Simulation summary

MgCd3Se4 in C2/m, +3% uniaxial strain along [100] by HSE06 -> calculated band gap Eg 0.61 eV
Ta₂W₄Mo in R-3m, -1.2% uniaxial deformation along [0001] by r2SCAN -> calculated band gap Eg 0.00 eV
Zr₃Ti₃CoSeS in P-6 by HISS+SOC -> calculated band gap Eg 0.00 eV
TiPt₃S₃Te₄Se in Cm, biaxially strained by +2.4% in the (100) plane by HSE06+D3(BJ) -> calculated band gap Eg 0.00 eV
ZrVSb in I4/mmm by PBEsol+DMFT -> calculated band gap Eg 0.00 eV
TaCo₄Al₃ in I4/mmm by PBEsol+DMFT -> calculated band gap Eg 0.00 eV
Rb₄ZrTiSb₄ in I222 by r2SCAN -> calculated band gap Eg 0.48 eV
C14 TiCr₂ in P6₃/mmc, biaxially strained by -1.5% in the (10-10) plane by HSE06 -> calculated band gap Eg 0.00 eV
Hf₂SSe₃ in P3m1, biaxially strained by -2% in the (0001) plane by HSE06 -> calculated band gap Eg 0.90 eV; vs observed: unstrained Hf2SSe3 (alloy, P-3m1): band gap 1.35 eV (300 K, optical absorption edge)
LaIrSbO₆ in P-31c by r2SCAN -> calculated band gap Eg 0.00 eV
LaZnSi₂ in P2₁/m, +1.5% uniaxial deformation along [100] by PBEsol -> calculated band gap Eg 0.00 eV
C₇H₈N₄S in P2₁, biaxially strained by -3% in the (001) plane by HSE06+D3 -> calculated band gap Eg 3.65 eV
Zr₂Fe₂Ir₄CoNi₃Ga₄ in Fmm2 by r2SCAN -> calculated band gap Eg 0.00 eV
GaSbSe in Cm by SCAN0 -> calculated band gap Eg 2.49 eV
Pb₅ZnSe₃Te₃ in P3m1 by revM11 -> calculated band gap Eg 4.39 eV
BaGdO₆I in P312 by LC-ωPBE -> calculated band gap Eg 9.30 eV
C₁₄H₁₄N₄O₆ in P-1, -1.2% uniaxial deformation along [010] by RS-DDH -> calculated band gap Eg 5.20 eV
ScCo₂C in P6₂22, P = 5 GPa by PBEsol -> calculated band gap Eg 0.00 eV
BaSr₂Ti₃O₉ in P4/mmm, biaxially strained by -0.5% in the (100) plane by HSE06 -> calculated band gap Eg 3.18 eV
La₇YO₁₂ in Pm by B3PW91 -> calculated band gap Eg 4.11 eV
sulphur trioxide in P2₁/c, (001) plane strained biaxially by +3%, remaining dimensions unchanged by HSE06+D3(BJ) -> calculated band gap Eg 7.38 eV
B₄SbAsP₂ in Pm, applied [010]–[001] shear of +4.5% by GLLB-SC -> calculated band gap Eg 0.46 eV
Pb₃Sn₂HgSe₆ in C2/m by PBEsol -> calculated band gap Eg 0.00 eV
C₇H₁₁NO₄ in P2₁, P = 1 GPa by DD-r²SCANH -> calculated band gap Eg 8.43 eV